At the MACE-MPA-0 (machine-learned potential) level, hexagonal NbSi₂ shows an average volume per atom of 14.7 Å³/atom. As measured, it has a volume of 14.60 Å³/atom (diffraction).
According to MACE-MPA-0 (machine-learned potential), Cs4SnPb3Cl12 [Im-3m] has an average volume per atom of 37.5 Å³/atom.